Calculated properties

At the SevenNet-l3i5 (machine-learned potential) level, Co1 Ir1 Nb2 Pd8 (P-4m2, tetragonal) shows a formation energy of 0.10 eV per atom.
According to HSE06, C2 Sb1 Sn1 Zr4 (P-6m2, hexagonal) (remark: doubtful: it includes the strain energy of another functional's geometry) has a formation energy of -0.94 eV per atom.
At the HSE06 level, Ni1 Sb2 V1 (P6_3/mmc, hexagonal) shows a formation energy of -0.14 eV per atom.
At the OFR2 level, Al2 In2 N3 Sb1 (R3m, rhombohedral) (remark: doubtful: it includes the strain energy of another functional's geometry) shows a formation energy of -0.57 eV per atom.
At the SCAN+rVV10 level, Nb10 Pb7 (P-31m, trigonal) shows a formation energy of 0.14 eV per atom.
According to SevenNet-0 (machine-learned potential), Co2 Fe1 Pd5 (Cmmm, orthorhombic) has a formation energy of 0.04 eV per atom.
At the r2SCAN+D3(BJ) level, Ti2N2S (P-3m1) shows a formation energy of -1.67 eV per atom.
According to HSE06, Hf2 Pb1 V1 (P4/mmm, tetragonal) (remark: doubtful: it includes the strain energy of another functional's geometry) has a formation energy of -0.04 eV per atom.
At the r2SCAN+D3(BJ)-ATM level, Ge5 Sn1 V3 (C2, monoclinic) (remark: doubtful: it includes the strain energy of another functional's geometry) shows a formation energy of -0.07 eV per atom.
According to BEEF-vdW, Ge1 In1 Te2 (Fd-3m, cubic) (remark: doubtful: it includes the strain energy of another functional's geometry) has a formation energy of -0.14 eV per atom.
At the RPA@r2SCAN level, CoB (I41/amd) shows a formation energy of -0.23 eV per atom.
At the r2SCAN+rVV10 level, Fe4 Ni5 (I4/mmm, tetragonal) shows a formation energy of -0.08 eV per atom.
According to RPA@r2SCAN, Bi1 Te1 (P6_3/mmc, hexagonal) has a formation energy of 0.01 eV per atom. As measured, Bi1 Te1 (P-3m1) has a formation enthalpy of -0.1762 eV/atom (298 K, EMF of concentration cells).
According to r2SCAN, Ge1 La1 Pt1 Si1 (Cmcm, orthorhombic) has a formation energy of -1.11 eV per atom.
At the LDA level, Cs1 Na2 P1 Se4 (I-42m, tetragonal) shows a formation energy of -0.78 eV per atom.
According to r2SCAN, ordered Co2Si0.5Ge0.5 (Pmc2_1, orthorhombic) (remark: doubtful) has a formation energy of -0.17 eV per atom.
According to rSCAN, Ge1 P1 Tl1 (P3m1, trigonal) has a formation energy of 0.12 eV per atom.
According to r2SCAN+rVV10, Fe1 Mg3 O4 (Cmmm, orthorhombic) (remark: not the ground state) has a formation energy of -2.57 eV per atom.
According to PET-MAD-S 1.6 (machine-learned potential), Nb1 Ru3 V1 W1 (P4mm, tetragonal) has a formation energy of -0.16 eV per atom.
At the SevenNet-l3i5 (machine-learned potential) level, Al4 Cu5 Pt1 (P3m1, trigonal) shows a formation energy of -0.08 eV per atom.
At the LDA level, Ag1 Hg1 K1 S2 (P1, triclinic) (remark: doubtful: it includes the strain energy of another functional's geometry) shows a formation energy of -0.54 eV per atom.
At the PET-OMAD-S (machine-learned potential) level, Au2 In1 Sb1 (P4/mmm, tetragonal) shows a formation energy of -0.06 eV per atom.
According to r2SCAN, Cr1 Pt9 Sc2 (P4/mmm, tetragonal) has a formation energy of -0.85 eV per atom.
At the HSE06 level, TiNiCu4Al2 (Pmmm) shows a formation energy of -0.12 eV per atom.
At the MACE-MPA-0 (machine-learned potential) level, Cr1 Rh1 Zr2 (Cmmm, orthorhombic) shows a formation energy of -0.33 eV per atom.
At the WC level, Lu2 O2 Sc1 (I4/mmm, tetragonal) (remark: doubtful: it includes the strain energy of another functional's geometry) shows a formation energy of -2.11 eV per atom.
At the PBEsol level, Li2Lu2Pd2PbSi (R3m) shows a formation energy of -0.66 eV per atom.
According to r2SCAN, Sr4Al5Cd (Amm2) has a formation energy of -0.24 eV per atom.
At the BEEF-vdW level, Ba1 O9 W7 (P4/mmm, tetragonal) (remark: doubtful: it includes the strain energy of another functional's geometry) shows a formation energy of -1.45 eV per atom.
At the PET-OMat-S (machine-learned potential) level, Gd3 Pb7 (Cmmm, orthorhombic) shows a formation energy of -0.37 eV per atom.
At the PET-OMAD-S (machine-learned potential) level, Hf1 Mg2 N4 Ti1 (P1, triclinic) shows a formation energy of -1.54 eV per atom.
At the PBEsol level, Al4 As3 Ga1 P2 (R3m, rhombohedral) shows a formation energy of -0.46 eV per atom.